DFT results

Calculations on perovskite MnEuO₃ with revPBE+D3 yield an a-axis length of 5.427 angstrom, a length of lattice vector b of 7.648 angstrom and a unit cell dimension c of 5.406 angstrom. When MnEuO3 (Pnma) is measured, a = 5.866, b = 7.448, c = 5.34 Å (diffraction, on the paper's own axes).

With PBEsol, we obtain for L21 VRu₂Ge an a-axis length of 5.953 angstrom.